First-principles data

compound; space group; case; functional; average volume per atom [Å^3/atom]; experimental value
MnFe₂; No. 12; ε_[100] = -1.5%, uniaxial; MEAM (force field); 11.9; -
TiO₂-II; -; (010)-plane biaxial strain: +1.2%; Buckingham (force field); 10.1; unstrained TiO2 (P42/mnm): volume = 10.39 Å³/atom (300 K, diffraction)
SrRuO3; I4/mcm; +3% uniaxial strain along [110]; PET-OMat-S (machine-learned potential); 12.6; unstrained SrRuO3 (Pnma): volume = 12.08 Å³/atom (diffraction)
ordered PbS₀.₅Te₀.₅; No. 123; -; MACE-MPA-0 (machine-learned potential); 31.8; -
LiAlNi₄Se₈; No. 216; -; r2SCAN; 19.0; -
Ge13Si3; Cm; -; PBEsol; 22.3; -
2H-AlN; -; ε_[112̄0] = +1%, uniaxial; LDA; 10.3; unstrained AlN (P63mc): volume = 10.43 Å³/atom (diffraction)
Tl; No. 229; -; PET-OMat-S (machine-learned potential); 31.4; volume = 29.25 Å³/atom (diffraction)
TiMo₂ReS₈; No. 25; -; PBE+D3(BJ); 17.1; -
ZrMoN2; P-6m2; -1% biaxial strain in the (10-10) plane; PBEsol; 10.6; -
VCr3B3C; Amm2; +0.8% biaxial strain in the (001) plane; MACE-MPA-0 (machine-learned potential); 8.3; -
Cd4S3Se; P3m1; at 3 GPa; PBEsol; 24.5; -
monoclinic HfO₂; No. 14; -; PET-OMAD-S (machine-learned potential); 11.3; volume = 11.53 Å³/atom (diffraction)
β-quartz SiO₂; -; -; PBE; 14.0; volume = 13.23 Å³/atom (diffraction)
Pb2ZrTiO6; P4mm; +2.4% biaxial strain in the (001) plane; PBEsol; 13.6; -
Sr₃SnI₈; No. 156; -; optB88-vdW; 44.0; -